When MgBi2O6 (P42/mnm) is measured, a = 4.826, c = 9.719 Å (powder). HSE06 gives MgBi2O6 (P42/mnm) a cell parameter a of 4.831 angstrom, a unit-cell parameter c of 9.681 angstrom, a density of 7.912 g/cm³, an average nearest-neighbour interatomic distance of 2.082 angstrom and a shortest nearest-neighbor distance of 2.079 angstrom.
r2SCAN gives silver at the nickel position (Ag_Ni) (site 2 of 6) in trigonal Fe₃Co₂PtNi₆ (P3m1) (x_Ag = 16.7%) a cell parameter a of 2.587 angstrom, a unit-cell parameter c of 25.05 angstrom, an avg. dopant–NN distance (12 neighbors) of 2.683 angstrom and a volume change per atom of 5.245 %.
r2SCAN predicts that trigonal Co₂Ga₂Ge (P3̄m1) has a cell parameter a of 3.953 angstrom and a unit-cell parameter c of 4.909 angstrom.
r2SCAN gives BaIrNiZn (R3m) a cell parameter a of 4.280 angstrom and a unit-cell parameter c of 16.52 angstrom.
r2SCAN predicts that Ga substituting for Pt in Ru3Pt2 (I4/mmm) (1 in 10) has a cell parameter a of 2.704 angstrom, a unit-cell parameter c of 19.48 angstrom, an avg. dopant–NN distance (12 neighbors) of 2.745 angstrom and a volume change per atom of -0.158 %.
r2SCAN gives magnesium at the manganese position (Mg_Mn) in cubic MnPdCu₄ (F4̄3m) (1 out of 4) a cell parameter a of 6.770 angstrom, an avg. dopant–NN distance (16 neighbors) of 2.850 angstrom and a volume change per atom of 0.647 %.
r2SCAN predicts that platinum at the gold position (Pt_Au) in tetragonal Zr₂AuAg (I4/mmm) (1 out of 8) has a cell parameter a of 4.290 angstrom, a unit-cell parameter c of 8.425 angstrom, an avg. dopant–NN distance (12 neighbors) of 2.988 angstrom and a volume change per atom of -0.345 %.
r2SCAN predicts that rhombohedral Si₄C₃Sn (R3m) has a cell parameter a of 3.354 angstrom, a unit-cell parameter c of 34.06 angstrom, a density of 4.008 g/cm³, an average nearest-neighbour interatomic distance of 1.983 angstrom and a shortest nearest-neighbor distance of 1.851 angstrom.
r2SCAN predicts that Al substituting for Ga in V3Ga2C (P4132) (1 in 8) has a cell parameter a of 6.607 angstrom, an avg. dopant–NN distance (12 neighbors) of 2.681 angstrom and a volume change per atom of 0.144 %.
r²SCAN+rVV10 predicts that trigonal TaW₃SSe₇ (P3m1) has a cell parameter a of 3.321 angstrom and a unit-cell parameter c of 25.98 angstrom.
r2SCAN predicts that rhombohedral Ag₃AsO₃ (R3c) has a cell parameter a of 8.066 angstrom, a unit-cell parameter c of 10.57 angstrom, a density of 7.471 g/cm³, an average nearest-neighbour interatomic distance of 1.980 angstrom and an average nearest-neighbor distance around As (CN = 3) of 1.761 angstrom.
r2SCAN gives tetragonal BaIn₂Sb (P4mm) a cell parameter a of 4.594 angstrom and a unit-cell parameter c of 6.444 angstrom.
HSE06 predicts that SiP2O7 (P21/c) has a cell parameter a of 4.305 angstrom, a unit cell dimension b of 7.160 angstrom and a unit-cell parameter c of 6.299 angstrom.
r2SCAN gives AgCuGa4 (P4/mmm) a cell parameter a of 4.087 angstrom and a unit-cell parameter c of 6.281 angstrom.
r2SCAN predicts that nitrogen at the oxygen position (N_O) (4-fold site) in rhombohedral Y₆BiO₁₂ (R3̄) (x_N = 8.33%) has a cell parameter a of 10.14 angstrom, a unit-cell parameter c of 9.311 angstrom, an avg. dopant–NN distance (4 neighbors) of 2.155 angstrom and a volume change per atom of -0.011 %.
HSE06 gives radium at the rubidium position (Ra_Rb) in rhombohedral RbTlS (R3m) (1 out of 12) a cell parameter a of 4.492 angstrom, a unit-cell parameter c of 18.66 angstrom, an avg. dopant–NN distance (3 neighbors) of 3.082 angstrom and a volume change per atom of 3.054 %.
HSE06 predicts that cesium at the rubidium position (Cs_Rb) in orthorhombic Rb₂CoS₂ (Ibam) (1 out of 12) (remark: not the ground state) has a cell parameter a of 7.045 angstrom, a unit cell dimension b of 13.25 angstrom, a unit-cell parameter c of 6.311 angstrom, an avg. dopant–NN distance (10 neighbors) of 3.608 angstrom and a volume change per atom of 1.000 %.
r2SCAN predicts that cobalt at the germanium position (Co_Ge) (4-fold site) in tetragonal Ge₃N₄ (I4₁/amd) (1 out of 12) has a cell parameter a of 5.821 angstrom, a unit-cell parameter c of 8.235 angstrom, an avg. dopant–NN distance (4 neighbors) of 1.906 angstrom and a volume change per atom of 0.348 %.
r²SCAN+D3(BJ) gives silicon at the antimony position (Si_Sb) in monoclinic SbAsTe₃ (C2/m) (1 out of 6) a cell parameter a of 14.69 angstrom, a unit cell dimension b of 4.112 angstrom, a unit-cell parameter c of 10.23 angstrom, an avg. dopant–NN distance (6 neighbors) of 2.810 angstrom and a volume change per atom of -1.973 %.
r2SCAN predicts that iridium at the rhodium position (Ir_Rh) (site 1 of 5) in tetragonal Rh₁₂CoNi₃ (P4/mmm) (x_Ir = 4.17%) has a cell parameter a of 3.754 angstrom, a unit-cell parameter c of 14.96 angstrom, an avg. dopant–NN distance (12 neighbors) of 2.649 angstrom and a volume change per atom of 0.201 %.
r2SCAN gives niobium at the yttrium position (Nb_Y) in CaC2-type YC₂ (1 out of 8) a cell parameter a of 3.621 angstrom, a unit-cell parameter c of 6.129 angstrom, an avg. dopant–NN distance (10 neighbors) of 2.489 angstrom and a volume change per atom of -3.829 %.
PBEsol gives strontium at the barium position (Sr_Ba) (site 2 of 4) in trigonal Ba₇Al₁₃ (P3̄m1) (1 out of 14) a cell parameter a of 5.942 angstrom, a unit-cell parameter c of 16.95 angstrom, an avg. dopant–NN distance (16 neighbors) of 3.500 angstrom and a volume change per atom of -0.565 %.
PBEsol gives rhombohedral Ba₆PdAu₂Ag (R3) a cell parameter a of 7.983 angstrom and a unit-cell parameter c of 21.58 angstrom.
r2SCAN predicts that lead at the copper position (Pb_Cu) in orthorhombic SrYCuSe₃ (Cmcm) (1 out of 6) has a cell parameter a of 4.124 angstrom, a unit cell dimension b of 13.88 angstrom, a unit-cell parameter c of 10.62 angstrom, an avg. dopant–NN distance (4 neighbors) of 2.904 angstrom and a volume change per atom of 3.299 %.
r²SCAN+D3(BJ) gives N substituting for S (site 1 of 6) in HfZrTiS6 (P3m1) (1 in 24) a cell parameter a of 3.563 angstrom, a unit-cell parameter c of 17.18 angstrom, an avg. dopant–NN distance (3 neighbors) of 2.060 angstrom and a volume change per atom of -2.142 %.
r2SCAN gives tetragonal SrIrBN (P4/nmm) a cell parameter a of 3.773 angstrom and a unit-cell parameter c of 8.056 angstrom.
r2SCAN gives trigonal BaGaSnH (P3m1) a cell parameter a of 4.557 angstrom and a unit-cell parameter c of 5.393 angstrom.
r2SCAN gives Ti6AuGa5 (Immm) a cell parameter a of 3.966 angstrom, a unit cell dimension b of 7.943 angstrom and a unit-cell parameter c of 11.91 angstrom.
r2SCAN gives arsenic at the sulfur position (As_S) (site 2 of 3) in trigonal Pb₅SnS₃Se₃ (P3m1) (x_As = 8.33%) a cell parameter a of 4.274 angstrom, a unit-cell parameter c of 20.98 angstrom, an avg. dopant–NN distance (6 neighbors) of 2.929 angstrom and a volume change per atom of -0.106 %.
r2SCAN predicts that tetragonal AuAgIn (I4mm) has a cell parameter a of 3.629 angstrom, a unit-cell parameter c of 8.743 angstrom, a density of 12.10 g/cm³, an average nearest-neighbour interatomic distance of 2.894 angstrom and a shortest nearest-neighbor distance of 2.885 angstrom.
r2SCAN predicts that Mo substituting for Ti in ZrTiTa2N4 (Pmm2) (1 in 4) has a cell parameter a of 2.995 angstrom, a unit cell dimension b of 5.493 angstrom, a unit-cell parameter c of 5.208 angstrom, an avg. dopant–NN distance (6 neighbors) of 2.205 angstrom and a volume change per atom of 0.146 %.
r2SCAN predicts that In5AsSb4 (I-4) has a cell parameter a of 10.21 angstrom and a unit-cell parameter c of 6.499 angstrom.